{"formula": "Mn-Co compound Mn₃Co₂", "sg": "C2/c", "xc": "r2SCAN", "lowest q = 0 optical phonon frequency ν_opt (minus sign if imaginary) [cm-1]": 124.1}
{"formula": "chromium nitride Cr₃N", "sg": "P6₃22", "case": "(112̄0) surface plane, 9.2 Å slab", "xc": "r2SCAN", "WF [eV]": 3.65}
{"formula": "Y-Pt-Cu compound Y₂Pt₃Cu", "sg": "P6₃/mmc", "case": "(101̄0) surface plane, 4.7 Å slab", "xc": "r2SCAN", "specific surface energy [J m⁻²]": 1.57}
{"formula": "InAu7Ge2", "sg": "I4/mmm", "case": "(100) surface, 6.5 Å film", "xc": "HSE06", "remark": "doubtful: it includes the strain energy of another functional's geometry", "specific surface energy [J m⁻²]": 0.66}
{"formula": "Au-Ag-Sn compound AuAg₄Sn", "case": "film with its surfaces parallel to the (010) planes, ≈9-Å-thick layer with the outermost Sn substituted by Sb, indices in the ordered crystal's lattice basis", "xc": "r2SCAN", "WF [eV]": 4.42}
{"formula": "Hf₃TiS₅Se₃", "sg": "Cm", "xc": "mBEEF", "electron effective mass m* [m0]": 0.76}
{"formula": "PdNi", "case": "(001) film, about 9 Å thick ({311} on the underlying cubic axes), with Pt for the outermost Pd", "xc": "r2SCAN", "WF [eV]": 5.29}
{"formula": "titanium cobalt nickel silicide Ti₂CoNiSi₂", "sg": "Pmc2₁", "case": "(010) surface plane, 13.8 Å slab", "xc": "HSE06", "calculated band gap [eV]": 0.00}
{"formula": "La-Pt-Al compound La₂PtAl", "sg": "R3m", "case": "(112̄0) surface plane, 9.1 Å slab", "xc": "optPBE-vdW", "remark": "doubtful: it includes the strain energy of another functional's geometry", "specific surface energy [J m⁻²]": 1.08}
{"formula": "tantalum ruthenium germanide TaRu₂Ge", "case": "film with its surfaces parallel to the (100) planes, ≈8-Å-thick layer with the outermost Ru substituted by Fe, indices in the ordered crystal's lattice basis", "xc": "PBEsol", "density of states within about 0.2 eV of the Fermi energy [states/eV per atom]": 0.773, "spin polarization near E_F [%]": -54.81, "highest spin moment of any atom [μB]": 1.626}
{"formula": "Nb-Cu-In compound NbCuIn₂", "sg": "P4/mmm", "case": "neutral antisite In on the Nb sublattice, 32 atoms per supercell, pure elements as reference", "xc": "HSE06", "remark": "doubtful: it includes the strain energy of another functional's geometry", "defect formation energy [eV]": 2.54}
{"formula": "GaAl₂BAs₄", "sg": "R3m", "case": "Sn-on-Ga substitution, substituted fraction x = 1/4", "xc": "HSE06", "calculated largest energy gap near the Fermi level [eV]": 0.879, "calculated electronic gap between occupied and empty levels [eV]": 0.000}
{"formula": "alpha-LiMgN (110)", "sg": "F4̄3m", "case": "7.0 Å slab", "xc": "evGW0@r2SCAN", "calculated band gap [eV]": 3.19, "lab value": "bulk LiMgN (alloy, Fm-3m): band gap = 3.3 eV"}
{"formula": "Ti-Cu-Bi compound Ti₄CuBi₂", "sg": "I4/mcm", "case": "(101) surface plane, 6.5 Å slab", "xc": "r2SCAN", "mean nearest-neighbour distance [Å]": 2.608, "film thickness t from the outermost nuclear positions [Å]": 5.611, "minimum interatomic distance [Å]": 2.401}
{"formula": "Sn₅Si₂Ge₇", "sg": "R3m", "case": "neutral missing Ge atom (site 2 of 7), 42 atoms per supercell", "xc": "r2SCAN", "remark": "doubtful: a label or description may not fit the structure that was computed", "density of states within about 0.4 eV of the Fermi energy [states/eV per atom]": 0.186}
{"formula": "KGeVCl6", "sg": "P312", "case": "neutral Cl interstitial, 27-atom cell", "xc": "TASK", "net spin magnetic moment per cell [μB]": 5, "highest spin moment of any atom [μB]": 1.938}